| crystal | space group | system | functional | remark | result | measured |
|---|---|---|---|---|---|---|
| monoclinic Ta<sub>3</sub>Nb<sub>3</sub>C<sub>2</sub>N<sub>4</sub> | #8 | -1% equibiaxial strain in (001) | DFT (PBEsol) | - | cell length a 11.97 Å; cell length b 2.967 Å; c 7.562 Å; crystallographic density D<sub>x</sub> 11.93 g/cm³; mean NN distance 2.172 Å; minimum first-shell distance around C 2.168 Å | - |
| hexagonal HfMn<sub>6</sub>Sn<sub>6</sub> | #191 | antiferromagnetic order between adjacent (0001) planes | DFT (PBE) | - | cell length a 5.415 Å; c 8.951 Å; crystallographic density D<sub>x</sub> 8.917 g/cm³; mean NN distance 2.746 Å | HfMn6Sn6 (P6/mmm): a = 5.449, c = 8.977 Å (300 K, neutron powder diffraction) |
| tetragonal SrCuPbO<sub>4</sub> | #107 | - | DFT (PBEsol) | - | cell length a 3.823 Å; c 12.16 Å; crystallographic density D<sub>x</sub> 7.893 g/cm³; mean NN distance 2.064 Å | - |
| PtPdNi2 | C2/m | - | DFT (PBEsol) | - | cell length a 8.489 Å; cell length b 2.666 Å; c 4.619 Å; crystallographic density D<sub>x</sub> 13.53 g/cm³; mean NN distance 2.583 Å; conventional unit-cell parameter β 100.4 degrees | - |
| orthorhombic ZrW<sub>2</sub>VSi<sub>4</sub> | #25 | pressure: 4 GPa | r2SCAN meta-GGA | - | cell length a 3.145 Å; cell length b 7.639 Å; c 4.958 Å; crystallographic density D<sub>x</sub> 8.674 g/cm³; mean NN distance 2.517 Å; mean V-site bond distance (CN = 12) 2.749 Å | - |
| huntite-type LaSc<sub>3</sub>B<sub>4</sub>O<sub>12</sub> | - | uniaxial strain ε = -3% along [1-100] | DFT (PBEsol) | - | cell length a 9.640 Å; c 7.989 Å; crystallographic density D<sub>x</sub> 3.862 g/cm³; mean NN distance 1.528 Å; minimum first-shell distance around O 1.369 Å; distance from oxygen to the furthest atom in its first coordination sphere 1.386 Å | unstrained LaSc3B4O12 (phase not stated): density 3.8 g/cm³ (single crystal) |
| Al2 Ga1 In1 O6 | R3 | -0.5% (0001) biaxial strain | DFT (PBE) | - | cell length a 5.044 Å; c 13.54 Å; crystallographic density D<sub>x</sub> 5.588 g/cm³; mean NN distance 1.921 Å; minimum first-shell distance around Al 1.882 Å; distance from aluminum to the furthest atom in its first coordination sphere 2.007 Å | - |
| monoclinic WMo<sub>3</sub>Se<sub>2</sub>Te<sub>6</sub> | #6 | +0.5% equibiaxial strain in (001) | rev-vdW-DF2 | - | cell length a 6.045 Å; cell length b 3.495 Å; c 13.85 Å; crystallographic density D<sub>x</sub> 7.916 g/cm³; mean NN distance 2.642 Å; minimum first-shell distance around Se 2.546 Å | - |
| tetragonal Sr<sub>2</sub>MoCrO<sub>6</sub> | #123 | -1% equibiaxial strain in (001) | DFT-LDA | not the ground state | cell length a 3.830 Å; c 7.689 Å; crystallographic density D<sub>x</sub> 6.170 g/cm³; mean NN distance 2.046 Å; minimum first-shell distance around Mo 1.915 Å; distance from molybdenum to the furthest atom in its first coordination sphere 1.947 Å | - |
| monoclinic Pb<sub>6</sub>S<sub>5</sub>Se | #12 | pressure: 1 GPa | r2SCAN meta-GGA | - | cell length a 18.42 Å; cell length b 4.225 Å; c 8.452 Å; crystallographic density D<sub>x</sub> 7.691 g/cm³; mean NN distance 2.961 Å; minimum first-shell distance around Pb 2.945 Å | - |
| Si6C5Ge | P3m1 | at 4.5 GPa | DFT (PBEsol) | - | cell length a 3.032 Å; c 17.38 Å; crystallographic density D<sub>x</sub> 3.613 g/cm³; mean NN distance 1.916 Å | - |
| monoclinic Fe<sub>3</sub>CoNi<sub>2</sub> | #12 | uniaxial strain ε = +1% along [001] | DFT (PBE) | - | cell length a 7.855 Å; cell length b 3.584 Å; c 5.054 Å; crystallographic density D<sub>x</sub> 8.385 g/cm³; mean NN distance 2.500 Å; minimum first-shell distance around Ni 2.499 Å | - |